Simulation summary

With r2SCAN, we obtain for Na3PbCe2S6 (space group C2/m, #12) an average volume per atom of 24.5 A^3/atom.
Calculations on NaAg2LuF8 (space group I422) with r2SCAN yield an average volume per atom of 13.2 A^3/atom.
With r2SCAN, we obtain for RbBaGaF6 (space group P-31c, #163) an average volume per atom of 17.1 A^3/atom.
With r2SCAN, we obtain for antiperovskite Co3GaN an average volume per atom of 10.3 A^3/atom.
With r2SCAN, we obtain for La2ZnAl7 (space group P-4m2, #115) an average volume per atom of 20.9 A^3/atom.
Calculations on LaTaON2 (space group Pmc21) with r2SCAN yield an average volume per atom of 13.3 A^3/atom.
With r2SCAN, we obtain for Kurrol's salt (NaPO3) (space group P21/c) an average volume per atom of 12.8 A^3/atom. Experimentally, it has a volume of 13.00 Å³/atom (diffraction).
With r2SCAN, we obtain for YZr2Ga2 (space group P4/mbm, #127) an average volume per atom of 21.4 A^3/atom.
Calculations on LaY2Co (space group Cmcm, #63) with r2SCAN yield an average volume per atom of 27.8 A^3/atom.
With r2SCAN, we obtain for Sc6Ga2Al (space group P-62m, #189) an average volume per atom of 21.3 A^3/atom.
With r2SCAN+rVV10, we obtain for GaSnCl3 (space group R-3, #148) an average volume per atom of 28.0 A^3/atom.
Calculations on LiHfON (space group P4/mmm, #123) with r2SCAN yield an average volume per atom of 10.2 A^3/atom.
With r2SCAN, we obtain for Pr(OH)2Cl (space group P2_1/m, #11) an average volume per atom of 13.0 A^3/atom.
With r2SCAN+rVV10, we obtain for Rb2NaPaTe4 (space group P2/m, #10) an average volume per atom of 37.8 A^3/atom.
Calculations on FrH2Cl (space group Pmmn, #59) with r2SCAN+rVV10 yield an average volume per atom of 24.6 A^3/atom.
With r2SCAN, we obtain for Tm4B3C4 (space group P-1, #2) an average volume per atom of 12.9 A^3/atom.
Calculations on Mn2NbO3(PO4) (space group Cm, #8) with r2SCAN+U yield an average volume per atom of 12.8 A^3/atom.
Calculations on EuAg2SnS4 (space group I222, #23) with r2SCAN yield an average volume per atom of 23.6 A^3/atom.
Calculations on La3CO2 (space group Fddd) with r2SCAN yield an average volume per atom of 18.4 A^3/atom.
With r2SCAN+U, we obtain for CoTaO4 (space group C2/m) an average volume per atom of 11.7 A^3/atom.
With r2SCAN, we obtain for Ti2CuB2 (space group Cmmm, #65) an average volume per atom of 10.8 A^3/atom.
With r2SCAN+U+rVV10, we obtain for K2LiMnBr5 (space group Cmc2_1, #36) an average volume per atom of 29.1 A^3/atom.
Calculations on Ca3Mg5Ag (space group P-62m, #189) with r2SCAN yield an average volume per atom of 27.9 A^3/atom.
With r2SCAN, we obtain for ZrPt3Si2 (space group C2/m) an average volume per atom of 16.1 A^3/atom.